DFT results

| crystal | symmetry | case | functional | remark | result | observed |
|---|---|---|---|---|---|---|
| Sc₃ZnGa₃Ge₂ | No. 189 | - | LDA | doubtful: it includes the strain energy of another functional's geometry | formation enthalpy -0.6 eV per atom | - |
| V₄N₃ | No. 139 | - | PBEsol | - | calculated band-gap energy 0.0 eV | - |
| ordered Cd₀.₇₅Zn₀.₂₅Se₀.₇₅Te₀.₂₅ | No. 6 | -1.6% (010) biaxial strain | PET-MAD-S 1.6 (machine-learned potential) | - | lowest Γ-point phonon frequency excluding acoustic modes (imaginary reported as negative) 32.52 cm-1 | - |
| Ba₂Nb₂O₇ | No. 12 | at 12 GPa | r²SCAN | - | volume per atom 14 Å3/atom | - |
| ScTi | No. 164 | (4,4) superlattice | r²SCAN | doubtful | formation enthalpy 0.1 eV per atom | - |
| Ca₂SnTe₃ | No. 164 | - | PET-OMat-S (machine-learned potential) | - | elastic stiffness constant C44 31.49 GPa; Poisson's ratio νH in the Hill approximation 0.244; aggregate compressional wave velocity VP 3.743 km/s; transverse sound velocity vt of the polycrystalline aggregate 2.177 km/s; Debye temperature from elastic constants 223.9 K | - |
| NiFe | No. 12 | - | EAM (force field) | - | volume per atom 11 Å3/atom | NiFe (P4/mmm): volume = 11.49 Å³/atom (diffraction) |
| BaSrPdPtH₈ | No. 8 | - | LAK | doubtful: it includes the strain energy of another functional's geometry | formation enthalpy -0.6 eV per atom | - |
| Ta₃Ge₂Sn | No. 156 | - | r2SCAN+SOC | - | volume per atom 21 Å3/atom | - |
| BaBeAsH | No. 156 | - | HISS+SOC | - | calculated band-gap energy 2.3 eV | - |
| Ni₂GaZn | No. 194 | - | MACE-MPA-0 (machine-learned potential) | - | volume per atom 13 Å3/atom | - |
| CuAgCdGeS₂Te₂ | No. 5 | same cell size and shape as CuAgCdSiS₂Te₂ | HISS | - | calculated band-gap energy 1.2 eV | - |
| Ti2Ru | P-3m1 | - | PBEsol | - | total magnetic moment per atom 0.3 μB per atom | - |
| ordered MgS₀.₂₅Se₀.₅Te₀.₂₅ | No. 160 | - | TASK | - | calculated smallest valence-to-conduction band gap at the same k-point 3.618 eV | - |
| CsPbI₃ | No. 63 | - | HSE06 | - | calculated smallest valence-to-conduction band gap at the same k-point 3.165 eV | - |
| ScMo₅ | No. 12 | -0.75% (001) biaxial strain | r²SCAN | - | volume per atom 16 Å3/atom | - |
| Cu | Fm-3m | +1% uniaxial strain along [001] | HISS | - | calculated band-gap energy 0.0 eV | unstrained Cu (Fm-3m): band gap = 0 eV (a metal, no gap) |
| KLiSnS2 | C2/m | at 3 GPa | DD-RSH-CAM | - | calculated smallest valence-to-conduction band gap at the same k-point 3.140 eV | - |
| BeCd₄S₂Se₃ | No. 160 | - | PBEsol | - | lowest Γ-point phonon frequency excluding acoustic modes (imaginary reported as negative) 24.61 cm-1 | - |
| CrFeCoGe | No. 216 | - | PBEsol | doubtful | volume per atom 11 Å3/atom | - |
| ordered In₀.₅GaAl₀.₅NP | No. 6 | - | r²SCAN | - | cell length a 6.235 Å; b-axis lattice constant 3.544 Å; unit-cell edge length c 6.241 Å; mass per unit volume 4.705 g cm⁻³; average nearest-neighbour interatomic distance 2.107 Å; β (conventional cell) 108.2 deg | - |
| CaMgZn | No. 107 | - | PBEsol | - | K0 36 GPa | - |
| rock-salt PbTe | No. 225 | - | LDA | without LO-TO splitting | top zone-centre optical mode 53 cm-1 | highest zone-centre phonon = 18 cm⁻¹ (rock salt, 5 K, optical spectroscopy) |
| AlNbO₄ | No. 216 | - | BLYP | doubtful | hole effective mass (harmonic mean over directions) 2.185 m_e | - |